CaAlH5 (P21/c): theory against experiment

### Volume
| source | value | notes |
|---|---|---|
| expt. | 10.15 Å³/atom | diffraction |
| DFT-r2SCAN | 9.91 Å³/atom | calculated |